Within PET-MAD-S 1.6+D3(BJ) (machine-learned potential), 4H-silicon carbide (-1.5% (10-10) biaxial strain) is found to have a volume of 10.0 Å³/atom. In the lab, unstrained SiC (R3m) shows a volume of 10.36 Å³/atom (diffraction).
Within rev-vdW-DF2, CdI2-type iron(II) bromide is found to have a density of states within about 0.2 eV of the Fermi level of 0.942 states/eV per atom, a mean Fermi velocity of 1.229 10⁵ m/s, a spin polarisation near the Fermi level of -100 % and a largest spin moment on one atom of 3.451 μB. In experiments on it, the ordered moment is 4.2 μB (for Fe, 4.2 K).
Within GW (G0W0 from PBE), rock-salt rubidium fluoride (Fm-3m, cubic) is found to have a computed band gap of 8.78 eV. In the lab, RbF (Fm-3m) shows a band gap of 10.3 eV (rock salt, mostly low-temperature values).
Cu2ScGaO4 (Imm2, orthorhombic) (in the Cu2InGaO4 lattice) was studied in DFT-LDA, where its computed band gap equals 1.31 eV.
Within GGA-PBEsol, lithium zinc phosphide (F-43m, cubic) (uniaxial strain ∥ [001]: +0.5%) (remark: doubtful) is found to have a uniaxial stress, positive in tension of 0.597 GPa.
Within LAK, CdTiBi2 (R3m, rhombohedral) (in the CdTiSb2 lattice) (remark: doubtful: the gap is so narrow that the bands may be crossed or inverted) is found to have a computed band gap of 0.13 eV.
YScGaN3 (I4mm, tetragonal) was studied in GGA-PBE, where its density equals 5.453 g/cm³, its mean distance to the nearest neighbour equals 2.150 Å, its lattice constant a equals 3.242 Å, its lattice constant c equals 14.23 Å and its mean distance from the Ga site to its 6 nearest neighbours equals 2.341 Å.
Ag2PbO2 (C2/c) was studied in WC (remark: doubtful: it relaxed to a cell whose proportions differ from the given one's by over 8%), where its volume equals 17.1 Å³/atom. Experiment gives it a volume of 17.34 Å³/atom (diffraction).
HfSi4Ge5 (Cm) was studied in GGA-PBEsol, where its formation energy equals 0.19 eV/atom.
Within GGA-PBEsol, Ti3Pt (Pm-3n) is found to have a computed band gap of 0.00 eV. As measured, it has a band gap of 0 eV (A15, a metal, no gap).
Within GGA-PBEsol, ordered SrTi0.5Hf0.5O3 (I4/m, tetragonal) is found to have a formation energy of -3.38 eV/atom.
Within MACE-MPA-0 (machine-learned potential), Ge3ZrPtS7 (I4mm) (remark: without LO-TO splitting) is found to have a highest zone-center phonon of 428 cm-1.
ordered AlAs0.25Sb0.75 (Amm2, orthorhombic) was studied in PBE+D3(BJ), where its hole mass (harmonic mean over directions) equals 0.185 m_e, its shear modulus (Hill average) equals 32.60 GPa and its Young's modulus (Hill average) equals 82.09 GPa.
MgLuIn3Tl3 (P-4m2) (+0.5% biaxial strain in the (001) plane) was studied in GGA-PBEsol, where its volume equals 24.7 Å³/atom.
La3Sc (Imm2, orthorhombic) (uniaxial strain ∥ [010]: -2.4%) was studied in GGA-PBEsol, where its mean Fermi velocity equals 2.182 10⁵ m/s, its energy relative to the unstrained cell equals 2.982 meV/atom and its uniaxial stress, positive in tension equals -1.200 GPa.
SnSi2C3 (P3m1, trigonal) (-1% (0001) biaxial strain) was studied in GGA-PBE, where its lattice constant a equals 3.224 Å, its lattice constant c equals 8.344 Å, its density equals 4.663 g/cm³, its mean distance to the nearest neighbour equals 1.830 Å, its shortest distance from Si to its first shell of neighbours equals 1.836 Å and its longest distance from Si to its first shell of neighbours equals 1.975 Å.
Within GW (G0W0 from PBE), ordered Sn0.5Ge0.5Se0.5S1.5 (P1, triclinic) (uniaxial strain ∥ [001]: -1.5%) is found to have a computed band gap of 2.88 eV.
orthorhombic germanium monosulfide (+1.2% (100) biaxial strain) was studied in GLLB-SC, where its hole mass (harmonic mean over directions) equals 0.528 m_e. When unstrained GeS (orthorhombic layered, Pnma) is measured, the hole mass is 2.44 m_e (along c, 77 K, ARPES).
SnSiTe (P4/nmm, tetragonal) was studied in rev-vdW-DF2, where its formation energy equals 0.21 eV/atom.
Within GGA-PBEsol, Ge3Pb5O8 (Imm2, orthorhombic) is found to have a computed band gap of 0.76 eV.
BaCdMn2O6 (P-6m2, hexagonal) was studied in GGA-PBE, where its magnetic moment equals 0.60 μB/atom.
ordered Ge0.25Si0.75O2 (P3, trigonal) (-4.5% [1-100] uniaxial strain, lateral dimensions fixed) was studied in GGA-PBE, where its electron effective mass equals 0.70 m_e.
A sheet of SnHfS2Se2 was studied in r2SCAN meta-GGA, where its mean distance to the nearest neighbour equals 2.606 Å, its height between the outermost atoms equals 3.210 Å, its lattice constant a equals 3.729 Å, its lattice constant b equals 6.475 Å and its mean distance from the Hf site to its 6 nearest neighbours equals 2.637 Å.
Within DFT-LDA, a freestanding sheet of antimony triiodide (+1.6% equibiaxial in-plane strain) is found to have an electron affinity of 4.17 eV.
Within GGA-PBEsol, K2NaCl3 (P-3m1) (-0.75% biaxial strain in the (0001) plane) is found to have a lattice constant a of 4.218 Å, a lattice constant c of 10.59 Å, a density of 2.111 g/cm³, a mean distance to the nearest neighbour of 2.976 Å, a shortest distance from K to its first shell of neighbours of 3.079 Å and a longest distance from K to its first shell of neighbours of 3.082 Å.
HfTaSi (Pnma, orthorhombic) was studied in AM05, where its volume equals 17.2 Å³/atom.
BaNb3O6 (R3m, rhombohedral) (uniaxial strain ∥ [0001]: +1%) was studied in GGA-PBE, where its computed band gap equals 0.00 eV.
HfZrN2 (P4/mmm) was studied in r2SCAN meta-GGA, where its density of states within about 0.2 eV of the Fermi level equals 0.299 states/eV per atom and its mean Fermi velocity equals 10.42 10⁵ m/s.
Mo2AlNi (Pmm2) (at 8 GPa) was studied in GGA-PBEsol, where its density of states at the Fermi level equals 1.084 states/eV per atom and its mean Fermi velocity equals 2.376 10⁵ m/s.
Within PBE+D3(BJ), rhombohedral molybdenum disulfide (-1% (0001) biaxial strain) is found to have a volume of 16.9 Å³/atom. Experiment gives unstrained MoS2 (R3m) a volume of 17.61 Å³/atom (diffraction).
Cd3S2Te (P3m1) was studied in DFT-LDA (remark: doubtful), where its elastic constant C44 equals 13.67 GPa, its Poisson's ratio (Hill average) equals 0.392, its longitudinal speed of sound in a polycrystal equals 3.736 km/s, its transverse speed of sound in a polycrystal equals 1.577 km/s and its elastic Debye temperature equals 177.3 K.
Within GGA-PBE, Ir3Co2Al5 (C2/m, monoclinic) is found to have a magnetic moment of 0.04 μB/atom.